We ran PET-MAD-S 1.6 (machine-learned potential) on RhSrSi6 in P4/mmm and found that its lowest zone-centre optic mode frequency (negative when imaginary) is 106.7 cm⁻¹.
We ran r²SCAN on InKRb2I4 in P2/m and found that its D_calc is 3.663 g/cm3, its mean NN distance is 3.580 Å, its a is 8.843 Å, its lattice parameter b is 5.108 Å, its cell parameter along the c axis is 8.860 Å and its β (conventional cell) is 109.4 degrees.
We ran PBE0 on W2SO5 in P4mm ((110) biaxial strain, ε = +1.5%) and found that its cell volume per atom is 19.7 A^3/atom.
When Ag2ScY in Fm-3m is calculated with PET-OMat-S (machine-learned potential), the G_H is 20.06 GPa, the VRH Young's modulus is 54.76 GPa, the elastic stiffness coefficient c11 is 84.11 GPa, the elastic stiffness coefficient c12 is 59.17 GPa, the elastic stiffness coefficient c44 is 27.59 GPa and the ν (Hill average) is 0.365.
We ran GGA-PBEsol on wurtzite BP in P63mc and found that its bulk modulus B is 170 GPa. As measured, BP (zinc blende, F-43m) has a bulk modulus of 174 GPa (powder, 300 K, XRD in diamond anvil cell).
We ran LDA on LaSH in P-6m2 and found that its θ_D^el is 410.4 K.
We ran r²SCAN on Mg2Cd2SSe3 in P3m1 and found that its a is 4.237 Å, its cell parameter along the c axis is 13.72 Å, its D_calc is 4.222 g/cm3, its mean NN distance is 2.557 Å, its shortest center-to-vertex distance in the Cd coordination polyhedron is 2.569 Å and its distance from Cd to its farthest first-shell neighbor is 2.660 Å.
When ordered CsSnBr1.25Cl1.75 in Pm is calculated with r²SCAN, the ΔE_f is -1.57 eV atom⁻¹.
We ran r²SCAN on W3Ti2C2N3 in P-6m2 and found that its mean density of states in a window of roughly ±0.2 eV centred on E_F is 0.517 states/eV per atom.
We ran HSE06 on In2Si2S3O3 in P1 and found that its calculated minimum direct energy gap is 2.860 eV.
We ran SCAN on marcasite-type RuN2 (+4.5% strain along the [001] axis, no transverse cell relaxation) and found that its calculated energy gap is 0.00 eV.
When GeSnS4 in I-4 is calculated with HSE06, the calculated energy gap is 3.40 eV.
We ran PET-MAD-S 1.6 (machine-learned potential) on Cu6WTi2 in P6/mmm and found that its cell volume per atom is 13.0 A^3/atom.
When ScTiSnN in P-6m2 is calculated with GGA-PBEsol (remark: without LO-TO splitting), the maximum zone-center phonon frequency (no LO-TO splitting) is 535 cm⁻¹.
When CaMgS2 in R-3m is calculated with LDA, the calculated minimum direct energy gap is 3.531 eV.
We ran r²SCAN on In2MgSeS2Te in P1 (lattice fixed to that of MgGa2SeS2Te) and found that its ε(0) is 9.3.
When ordered Ga2Te1.5Se1.5 in P1 (P = 4 GPa) is calculated with r²SCAN, the calculated minimum direct energy gap is 1.469 eV.
When ordered TiGa0.5Al1.5 in Cmmm is calculated with r²SCAN, the D_calc is 4.373 g/cm3, the mean NN distance is 2.704 Å, the a is 3.910 Å, the lattice parameter b is 12.04 Å, the cell parameter along the c axis is 3.975 Å and the average Ga-site bond length (12 nearest neighbors) is 2.794 Å.
We ran r²SCAN on SnZnBeSiAs4 in I-4 and found that its cell volume per atom is 22.0 A^3/atom.
We ran r²SCAN on NaGeSb in P3m1 (remark: doubtful: the gap is so narrow that the bands may be inverted) and found that its orientationally averaged effective hole mass (harmonic average) is 0.309 mₑ.
We ran PET-OMAD-S (machine-learned potential) on SrCd5 in P6/mmm (remark: without LO-TO splitting) and found that its maximum zone-center phonon frequency (no LO-TO splitting) is 138 cm⁻¹.
We ran r²SCAN+D3(BJ)-ATM on Zr2SSeTe2 in P3m1 (+1% uniaxial strain along [11-20]) and found that its mean density of states in a window of roughly ±0.2 eV centred on E_F is 0.107 states/eV per atom, its elastic strain energy is 0.659 meV atom⁻¹ and its uniaxial stress (tension positive) is 0.831 GPa.
We ran OFR2 on AlPtRuTi in P4mm and found that its mean density of states in a window of roughly ±0.2 eV centred on E_F is 0.433 states/eV per atom and its mean carrier speed at the Fermi energy is 3.355 10⁵ m/s.
We ran LDA on PtRu2Y3 in P4/mmm and found that its mean density of states in a window of roughly ±0.2 eV centred on E_F is 0.384 states/eV per atom.
When InCdCrF6 in P312 (lattice fixed to that of MoCdInF6) is calculated with GGA-PBEsol, the calculated energy gap is 1.70 eV.
When AuPdBa2P2 in P-6m2 is calculated with MACE-MPA-0 (machine-learned potential), the elastic stiffness coefficient c44 is 27.33 GPa, the ν (Hill average) is 0.291, the longitudinal sound velocity v_l (polycrystalline) is 3.889 km s⁻¹, the transverse acoustic velocity v_T in polycrystalline form is 2.112 km s⁻¹ and the θ_D^el is 239.0 K.
We ran HSE06 on Nb4TiMo in P-3m1 and found that its ΔE_f is 0.01 eV atom⁻¹.
When MgCaZn3O5 in Imm2 is calculated with rVV10, the calculated energy gap is 1.26 eV.
When InSbS3 in Pmn21 is calculated with r²SCAN+rVV10, the ΔE_f is -0.52 eV atom⁻¹.
When AgCsSiC in Ama2 is calculated with r²SCAN+D3(BJ) (remark: doubtful: it relaxed to a cell whose proportions differ from the given one's by over 8%), the ΔE_f is 0.70 eV atom⁻¹.
When Zn3Ca2O5 in R-3m is calculated with rigid-ion Morse (force field), the lowest zone-centre optic mode frequency (negative when imaginary) is 82.46 cm⁻¹.
We ran r²SCAN on ZnCsSb in P63/mmc and found that its orientationally averaged effective hole mass (harmonic average) is 0.114 mₑ.